Task: estimate the a photodiode's simulation (drift-diffusion, with HSE06's gap and AMSET on r²SCAN's bands) result for orthorhombic MgZnSe<sub>2</sub> (Pmn2<sub>1</sub>).
Answer: photodiode 3 dB bandwidth 10.51 GHz, bandwidth-efficiency product 10.51 GHz, saturation photocurrent density 427.3 A/cm² and photodiode quantum efficiency (QE) at 248 nm 100 %

Task: estimate the r²SCAN result for Zr9S (Fddd) (wavelength: 633, thickness: 10).
Answer: spectrally averaged (400–700 nm) volume-normalised absorption of a small nanosphere in water 14.0 μm² per μm³, spectrally averaged (700–1350 nm) volume-normalised absorption of a small nanosphere in water 4.3 μm² per μm³ and average interband ε<sub>2</sub> from 800 to 2500 nm 53.5

Q: What does r²SCAN+rVV10 give for the (201) surface of (NO)(BF4) (Pnma)?
A: The surface energy per unit area is 0.29 J/m².

Q: What does r²SCAN give for LiMg4Cd4 (P-3m1)?
A: The ratio of the second-largest to the largest principal plasma energy is 1, the flat-surface absorptance averaged over the solar spectrum is 16 %, the luminous transmittance in daylight (10 nm film) is 20 %, the localized surface plasmon resonance quality factor −ε<sub>1</sub>/ε<sub>2</sub> at 532 nm is 1.79, the spectral reflectance at 532 nm is 82 % and the polarization-dependent reflectance difference (532 nm) is 4 points.

Q: What does Boltzmann equation in r²SCAN give for hexagonal InGaO<sub>3</sub> (P6<sub>3</sub>/mmc) (temperature: 300)?
A: The orientation-averaged phonon thermal conductivity at 300 K from r²SCAN Boltzmann transport calculations is 23.75 W m⁻¹ K⁻¹, the lattice thermal conductivity along the least conductive direction at 300 K (r2SCAN) is 22.1 W m⁻¹ K⁻¹, the ratio of κ<sub>L</sub> in the most conductive direction to that in the least conductive at 300 K (Boltzmann transport, r²SCAN) is 1.11, the ⟨Γ/ω⟩ (phonon BTE, r2SCAN, 300 K) is 1.57 % and the ratio of coherence conductivity κ<sub>c</sub> to total lattice thermal conductivity κ<sub>L</sub> at 300 K (BTE with the r2SCAN functional) is 1.23 %.

Task: estimate the r²SCAN result for CaPtSn2O6 (Cmmm) (temperature: 300) (remark: without scattering by electrons).
Answer: lattice thermal conductivity along the most conductive direction at 300 K (BTE, r2SCAN) 20.42 W m⁻¹ K⁻¹, directionally averaged lattice thermal conductivity κ<sub>l</sub> at 300 K for a monoisotopic composition (Peierls–Boltzmann equation, r2SCAN) 19.18 W m⁻¹ K⁻¹, BTE-calculated LTC along the a axis at 300 K using r2SCAN 20.42 W m⁻¹ K⁻¹, b-axis lattice thermal conductivity at 300 K from the Boltzmann transport equation with r2SCAN 15.87 W m⁻¹ K⁻¹ and lattice thermal conductivity κ<sub>L</sub> in the c direction at 300 K from the phonon BTE with the r2SCAN functional 20.35 W m⁻¹ K⁻¹

Task: estimate the r²SCAN, from the optical spectrum result for Cs2BaSb (F-43m).
Answer: Drude plasma energy ħω_p 3.34 eV

Task: estimate the Boltzmann equation in the hybrid HSE06 result for orthorhombic Mg<sub>2</sub>FeGaAl<sub>2</sub>O<sub>8</sub> (Imm2) (temperature: 300).
Answer: mean ratio of phonon linewidth to phonon frequency at 300 K from the Boltzmann equation with HSE06 force constants 0.79 % and off-diagonal fraction κ<sub>OD</sub>/κ<sub>L</sub> at 300 K from phonon Boltzmann transport at the HSE06 level 1.72 %

When Bi2O2(TeO3) (Aem2) is measured, the highest zone-centre phonon is 762 cm⁻¹ (nanostructure, 20 nm, Raman).
Task: estimate the r²SCAN+rVV10 result for triclinic Bi<sub>2</sub>O<sub>2</sub>(TeO<sub>3</sub>) (P1) (remark: without LO-TO splitting).
Answer: top zone-centre optical mode 769 1/cm

Task: estimate the r²SCAN+rVV10 result for tetragonal Cs<sub>2</sub>NiSe<sub>16</sub> (P-4b2).
Answer: net spin moment 0.00 μ_B/atom

Task: estimate the r²SCAN result for tetragonal Mg<sub>2</sub>GaSbN<sub>4</sub> (I-4).
Answer: shear modulus 73 GPa and elastic modulus 187 GPa

Task: estimate the r²SCAN result for orthorhombic Sc<sub>2</sub>Cu<sub>2</sub>Si<sub>3</sub> (Cmcm).
Answer: computed energy gap 0.00 eV

Q: What does HSE06 give for triclinic KNaNi<sub>2</sub>O<sub>4</sub> (P1)?
A: The cell volume per atom is 13.8 A^3/atom.

Q: What does r²SCAN+U give for monoclinic Ca<sub>2</sub>MgMoO<sub>6</sub> (P2<sub>1</sub>/c)?
A: The shear modulus is 85 GPa and the elastic modulus is 215 GPa.

Task: estimate the at 0 K, the Pockels tensor result for orthorhombic InAlF<sub>4</sub> (Imma).
Answer: maximum clamped Pockels coefficient r^S 0.00 pm/V, maximum clamped EO figure of merit n³r/ε<sub>r</sub> (ε<sub>r</sub> in the field direction) 0.00 pm/V and n³r^S in the optimum orientation 0.0 pm/V

Task: estimate the r²SCAN result for the (103) tetragonal Li<sub>2</sub>SiN<sub>4</sub>S surface (I-4) (remark: may be polar).
Answer: surface energy per unit area 1.98 J/m²

Q: What does r²SCAN+U give for monoclinic Co<sub>3</sub>(C<sub>2</sub>O<sub>4</sub>)(SeO<sub>3</sub>)<sub>2</sub> (C2/m)?
A: The maximum atomic magnetic moment μ<sub>max</sub> is 2.62 μ_B, the saturation magnetisation μ_0M_s is 0.00 T and the E(lowest non-FM order) − E(FM) is -11 meV per magnetic atom.

Q: What does r²SCAN+rVV10 give for monoclinic K<sub>3</sub>LiCuSiAs<sub>3</sub> (P2<sub>1</sub>/m)?
A: The cell volume per atom is 25.1 A^3/atom.

Q: What does r²SCAN give for hexagonal tantalum disulfide (P6<sub>3</sub>/mmc)?
A: The r.m.s. velocity on the Fermi surface is 2.49 10⁵ m/s, the a-axis plasma energy ħω_p is 2.50 eV, the b-axis plasma frequency is 2.50 eV and the ħω_p,c is 0.95 eV.

Task: estimate the LDA result for tetragonal Li<sub>2</sub>BaGa<sub>2</sub>O<sub>2</sub>N<sub>2</sub> (P4<sub>2</sub>/m).
Answer: mass density 5.49 g/cc and energy above the lowest-energy combination of other phases 50 meV/atom

Q: What does AMSET without the carriers' screening of phonons (r²SCAN's bands fitted to HSE06's, with spin-orbit coupling) give for half-Heusler LuNiBi (F-43m) (temperature: 300, bands: hse06, carriers: holes, doping: 19)?
A: The p-type Seebeck coefficient S (10¹⁹ cm⁻³, 300 K, AMSET) is 146 uV/K, the AMSET-calculated p-type power factor maximized over carrier concentration at 300 K is 43.5 μW/(cm K²), the maximum p-type power factor along the best axis at 300 K from AMSET is 43.5 μW/(cm K²), the p-type power factor anisotropy at 300 K (AMSET, best-axis peak over worst-axis value at the same doping) is 1.0 and the figure of merit zT at 300 K and optimal hole doping, using an assumed value of κ<sub>l</sub> is 0.49.

Task: estimate the r²SCAN+U result for orthorhombic LaLuV<sub>2</sub>O<sub>6</sub> (Pmn2<sub>1</sub>).
Answer: mass density 7.33 g/cc and energy above the lowest-energy combination of other phases 22 meV/atom

Q: What does r²SCAN give for AgPbO2 (R-3m)?
A: The lowest principal plasma energy is 1.88 eV, the ratio of the second-largest to the largest principal plasma energy is 1, the flat-surface absorptance averaged over the solar spectrum is 76 %, the luminous transmittance in daylight (10 nm film) is 68 %, the localized surface plasmon resonance quality factor −ε<sub>1</sub>/ε<sub>2</sub> at 633 nm is 0.00 and the spectral reflectance at 633 nm is 23 %.

Task: estimate the r²SCAN+rVV10 result for the (210) cubic SiPF<sub>7</sub> surface (P2<sub>1</sub>3).
Answer: surface energy per unit area 0.10 J/m²

Task: estimate the r²SCAN+rVV10 result for the (331) surface of MgCd3Te4 (P-43m).
Answer: surface energy per unit area 0.48 J/m²

Task: estimate the r²SCAN+rVV10 result for hexagonal NaIrSe<sub>2</sub> (P6<sub>3</sub>/mmc).
Answer: net spin moment 0.00 μ_B/atom

Q: What does HSE06 give for tetragonal K<sub>10</sub>Zn<sub>4</sub>Ge<sub>4</sub>S<sub>17</sub> (I-4m2)?
A: The net spin moment is 0.00 μ_B/atom.

Q: What does HSE06 with spin-orbit coupling give for tetragonal CdZnSi<sub>2</sub>As<sub>4</sub> (I-4)?
A: The computed energy gap is 1.61 eV.

Q: What does HSE06 give for Cs8TlPb6BiO12 (R3)?
A: The computed E<sub>g</sub>^SOC is 1.64 eV, the mass density is 6.16 g/cc and the energy above the lowest-energy combination of other phases is 11 meV/atom.

Q: What does derived from AMSET without the carriers' screening of phonons (r²SCAN's bands fitted to HSE06's, with spin-orbit coupling), and from the phonons' Boltzmann equation (r²SCAN) give for rhombohedral CdZnSeS (R3m)?
A: The ZT_max (p-type, T = 600 K, κ<sub>ph</sub> scaled from 300 K) is 0.11.

Q: What does r²SCAN give for KBaBiUO7 (Ama2)?
A: The BTE-calculated LTC along the a axis at 300 K using r2SCAN is 2.61 W m⁻¹ K⁻¹, the b-axis lattice thermal conductivity at 300 K from the Boltzmann transport equation with r2SCAN is 3.04 W m⁻¹ K⁻¹, the lattice thermal conductivity κ<sub>L</sub> in the c direction at 300 K from the phonon BTE with the r2SCAN functional is 1.91 W m⁻¹ K⁻¹, the thermal-conductivity-weighted median phonon mean free path at 300 K from r2SCAN BTE calculations is 41.6 nm, the directionally averaged lattice thermal conductivity κ<sub>l</sub> at 300 K for a monoisotopic composition (Peierls–Boltzmann equation, r2SCAN) is 2.52 W m⁻¹ K⁻¹ and the four-phonon contribution to the total scattering rate of heat-carrying phonons at 300 K (BTE, r2SCAN) is 7.3 %.

Q: What does HSE06 give for monoclinic KNa<sub>3</sub>Ca<sub>2</sub>Si<sub>2</sub>S<sub>8</sub> (P2)?
A: The net spin moment is 0.00 μ_B/atom.